With r2SCAN+U, we obtain for CaNiO3 [R-3, No. 148] a computed min. direct gap of 1.80 eV.

With DFT-HSE06, we obtain for Sb3ScTe6 [R-3m, No. 166] a computed min. direct gap of 1.10 eV.

Calculations on Cs2Te2Zn [Ibam, No. 72] with DFT-HSE06 yield a computed min. direct gap of 3.11 eV.

With DFT-HSE06, we obtain for Cu2Te4W [I-43m, No. 217] a computed min. direct gap of 1.08 eV and a computed band gap in the presence of spin-orbit coupling of 0.98 eV.

With DFT-HSE06, we obtain for BaLiMgO12P2STl [P-3, No. 147] a computed min. direct gap of 3.58 eV and a computed band gap in the presence of spin-orbit coupling of 3.57 eV.

Calculations on Al12Gd12O41Sr6 [Cm, No. 8] with DFT-HSE06 yield a computed min. direct gap of 1.70 eV and a computed band gap in the presence of spin-orbit coupling of 1.26 eV.

Calculations on Dy5Ga3O12 [Ia-3d, No. 230] with DFT-HSE06 (remark: 4f levels left out) yield a computed min. direct gap of 4.95 eV.

Calculations on Li3NdOSe2 [P4/nmm, No. 129] with r2SCAN+rVV10 (remark: 4f levels left out) yield a computed min. direct gap of 3.24 eV.

Calculations on Ba2BiSbO6 [C2/m] with DFT-HSE06 yield a computed min. direct gap of 3.93 eV and a computed band gap in the presence of spin-orbit coupling of 2.51 eV.

Calculations on CuGaSiSe4 [I-4] with DFT-HSE06 yield a computed min. direct gap of 2.66 eV, a computed band gap in the presence of spin-orbit coupling of 2.57 eV, a D_calc of 4.80 g/cm^3 and a formation energy with respect to competing phases of 18 meV per atom. Experiment gives CuGaSiSe4 (tetragonal) a density of 4.71 g/cm³ (calculated from X-ray cell).

With DFT-HSE06, we obtain for InAl2As3 [Cc] a computed min. direct gap of 2.05 eV and a computed band gap in the presence of spin-orbit coupling of 1.94 eV.

Calculations on CsNa2P11 [R32, No. 155] with DFT-HSE06 yield a computed min. direct gap of 2.83 eV and a computed band gap in the presence of spin-orbit coupling of 2.64 eV.

With HSE06+D3, we obtain for anti-CdCl2-type caesium oxide [R-3m, No. 166] a computed min. direct gap of 2.67 eV, a computed band gap in the presence of spin-orbit coupling of 2.07 eV, a D_calc of 4.68 g/cm^3 and a formation energy with respect to competing phases of 24 meV per atom. Experiment gives it a smallest direct gap of 2.2 eV (powder, 4.2 K, optical absorption), a band gap of 2.0 eV (approximate) and a density of 4.65 g/cm³.

With r2SCAN+U+rVV10, we obtain for O12P3SbTi [R-3, No. 148] a computed min. direct gap of 3.77 eV and a computed band gap in the presence of spin-orbit coupling of 3.73 eV.

Calculations on cubic spinel copper ferrite with DFT-HSE06 yield a computed min. direct gap of 2.01 eV.

With DFT-HSE06, we obtain for Cl5H2K3Mn2 [Immm, No. 71] a computed min. direct gap of 4.51 eV.

Calculations on K2Si4O9 (potassium tetrasilicate) [I-4, No. 82] with DFT-HSE06 yield a computed min. direct gap of 5.81 eV.

Calculations on Sm2Ge2O7 (samarium pyrogermanate) [Pnma, No. 62] with DFT-HSE06 (remark: 4f levels left out) yield a computed min. direct gap of 5.67 eV and a computed band gap in the presence of spin-orbit coupling of 5.67 eV.

With DFT-HSE06, we obtain for Ca3Ge4S7 [R3, No. 146] a computed min. direct gap of 2.39 eV.

Calculations on BaH2 (barium hydride) [Fm-3m, No. 225] with HSEsol yield a computed min. direct gap of 2.82 eV, a D_calc of 3.77 g/cm^3 and a formation energy with respect to competing phases of 43 meV per atom. When BaH2 (distorted PbCl2 type, Pnma) is measured, the density is 4.15 g/cm³.

With DFT-HSE06, we obtain for C13Fe4O12S4 [P-1, No. 2] a computed min. direct gap of 3.74 eV.

Calculations on CaO2Sr [P4/mmm, No. 123] with DFT-HSE06 yield a computed min. direct gap of 4.94 eV and a computed band gap in the presence of spin-orbit coupling of 4.90 eV.

Calculations on AlGa2InTe4 [P3m1, No. 156] with DFT-HSE06 yield a computed min. direct gap of 1.49 eV and a computed band gap in the presence of spin-orbit coupling of 0.98 eV.

With DFT-HSE06, we obtain for alpha-strontium germanate a computed min. direct gap of 5.34 eV and a computed band gap in the presence of spin-orbit coupling of 5.29 eV. Measurements on it find a band gap of 5.2 eV (optical transmission). Measurements on SrGeO3 (cubic perovskite, Pm-3m) find a smallest direct gap of 3.5 eV.